Calculations on BaPbGeO4 (No. 19) with r2SCAN yield a net spin moment of 0.00 Bohr magnetons per atom.

Calculations on Li3GaGeO5 (Pna21) with r2SCAN yield a rigidity modulus of 47 GPa and an E of 119 GPa.

Calculations on barium scandium oxide (BaScO3) (No. 221) with HSE06 (remark: the magnetic order is undecided) yield a largest local moment of 0.36 μB, a Js of 0.16 T and a lowest energy among non-FM spin configurations, referenced to FM of 20 meV per magnetic atom.

Calculations on the (0001) face of sodium yttrium selenide (NaYSe2) (No. 166) with r²SCAN+rVV10 yield a specific surface energy of 0.60 J m⁻².

With r2SCAN, we obtain for yttrium silver sulfide (Y2AgS) (No. 63) a rigidity modulus of 32 GPa and an E of 85 GPa.

Experimentally, HfSiO4 (amorphous) has a band gap of 6.0 eV. With HSE06, we obtain for HfSiO4 (I41/amd) a computed band gap Eg of 7.27 eV.

Calculations on the (102) face of radium niobium oxide (RaNb2O6) (No. 14) with r2SCAN yield a specific surface energy of 0.90 J m⁻².

With r2SCAN, we obtain for a (100)-oriented A15 Mo3Ga surface a workfunction of 4.33 eV.

Calculations on mercury zinc selenide (Hg3ZnSe4) (No. 121) with HSE06 yield a computed direct band gap of 0.39 eV and a bandgap calculated with spin–orbit coupling (SOC) of 0.27 eV.

Measurements on SrCaGe (Pnma) find a volume of 30.77 Å³/atom (diffraction). Calculations on SrCaGe (Pnma) with HSE06 yield a volume per atom of 30.9 Å3/atom.

With r²SCAN, from the Fermi surface, we obtain for LuHfIr2 (P4/mmm) a mean plasma energy ħω_p of 4.89 eV.

With r²SCAN+rVV10, we obtain for a (110)-oriented intermetallic Li2BaAu3 surface (No. 63) a workfunction of 3.05 eV.